Simulation summary

With HSE06, we obtain for Mn3Fe2Ni2 (space group Imm2) (at 15 gigapascals) a computed VBM–CBM gap of 0.00 eV.
Calculations on MnTe (space group P6_3/mmc) (+2% biaxial (0001) strain at constant perpendicular cell length) with PBEsol (remark: doubtful) yield a DOS within ~0.2 eV of E_F of 0.306 states/eV per atom.
With PBEsol, we obtain for BeHg2SSe2 (space group Cmc21) a S-wave velocity of the polycrystalline material of 1.781 km s⁻¹ and a Debye temperature from elastic constants of 209.7 K.
Calculations on C7H5NO5 (space group P-1) with PET-OMat-S+D3(BJ) (machine-learned potential) yield an atomic volume of 9.8 Å^3/atom. Measurements on it find a volume of 9.91 Å³/atom (120 K, diffraction).
With r²SCAN+D3(BJ), we obtain for C14H8Se2 (space group P2_1/c) a computed VBM–CBM gap of 2.55 eV.
Calculations on RhSeBr (space group P3m1) with LDA yield a B_0 of 39 GPa.
With LDA, we obtain for rhombohedral graphite (C) (space group R-3m) (-0.5% uniaxial strain along [11-20]) an E(ε) − E(0) of 1.052 meV atom⁻¹ and a uniaxial normal stress (compression negative) of -5.522 GPa.
Calculations on Cu2HgSnS4 (space group I-42m) (at 6 GPa) with r2SCAN yield a median photon energy hν for optical transitions of 3.530 eV.